1. manganese mononitride (MnN) [P6$_{3}$/mmc, hexagonal]: r²SCAN mean atomic volume 10.7 Å^3/atom
2. Ba$_{2}$CeThO$_{6}$ [P2$_{1}$/c, monoclinic]: r²SCAN mean atomic volume 17.7 Å^3/atom
3. perovskite barium zirconium sulfide: r2SCAN+rVV10 mean atomic volume 24.9 Å^3/atom
4. tantalum(V) oxide (Ta$_{2}$O$_{5}$) [Pnma, orthorhombic]: r²SCAN mean atomic volume 13.9 Å^3/atom [experiment: Ta2O5 (Pmmm): volume 12.73 Å³/atom (diffraction)]
5. rock-salt HfN [Fm-3m]: r²SCAN mean atomic volume 11.6 Å^3/atom [experiment: volume 11.53 Å³/atom (diffraction)]
6. Na$_{3}$InO$_{3}$ [P-1, triclinic]: HSE mean atomic volume 15.9 Å^3/atom
7. NbMn$_{2}$Co$_{4}$Sb$_{4}$ [P4/mmm, tetragonal]: r²SCAN mean atomic volume 19.3 Å^3/atom
8. Zn$_{2}$OSe [I-42d, tetragonal]: HSE mean atomic volume 16.6 Å^3/atom
9. ScZr2C3 [C2/m]: r²SCAN mean atomic volume 13.0 Å^3/atom
10. Sc2GaTe [Cmcm]: r²SCAN mean atomic volume 22.6 Å^3/atom
11. lutetium pyrosilicate (Lu$_{2}$Si$_{2}$O$_{7}$) [P4$_{1}$2$_{1}$2, tetragonal]: r²SCAN mean atomic volume 11.7 Å^3/atom [experiment: volume 11.70 Å³/atom (293 K, diffraction)]
12. KCuHfSe$_{3}$ [Cmcm, orthorhombic]: r²SCAN mean atomic volume 24.0 Å^3/atom